DFT results

When AlIn2P3 in C2/m ((001)-plane biaxial strain: +0.75%) is calculated with PET-OMAD-S (machine-learned potential), the average volume per atom is 19.4 Å^3/atom. When rocksalt ClLi is calculated with LDA, the average volume per atom is 15.3 Å^3/atom. In the lab, ClLi (Fm-3m) shows a volume of 17.00 Å³/atom (diffraction). We ran MACE-MPA-0 (machine-learned potential) on PdSeSnTe3 in P3m1 ((0001)-plane biaxial strain: -0.75%) and found that its average volume per atom is 26.5 Å^3/atom. When CsRbLaRuO6 in F-43m is calculated with r2SCAN, the average volume per atom is 16.0 Å^3/atom. When Cu2Se4SnZn in I-42m is calculated with PBEsol, the average volume per atom is 22.7 Å^3/atom. Measurements on Cu2Se4SnZn (I-42m) find a volume of 22.93 Å³/atom (diffraction). When Cd3Hg2S4Te in Imm2 is calculated with Stillinger-Weber (force field), the average volume per atom is 26.5 Å^3/atom. When CdSe5Zn4 in I4/mmm is calculated with r2SCAN, the average volume per atom is 19.8 Å^3/atom. We ran r2SCAN on WSi in P213 and found that its average volume per atom is 14.4 Å^3/atom. We ran MACE-MPA-0 (machine-learned potential) on Ge5Se7Sn2 in R-3m and found that its average volume per atom is 24.0 Å^3/atom. When F6GaInNi in P312 is calculated with PET-OMat-S (machine-learned potential), the average volume per atom is 16.4 Å^3/atom. When AuCl6CuK2 in I4/mmm ((001)-plane biaxial strain: +1%) is calculated with SevenNet-0 (machine-learned potential), the average volume per atom is 27.4 Å^3/atom. When Y8P4TeSe3 in Imm2 (at 1 GPa) is calculated with r2SCAN, the average volume per atom is 24.0 Å^3/atom.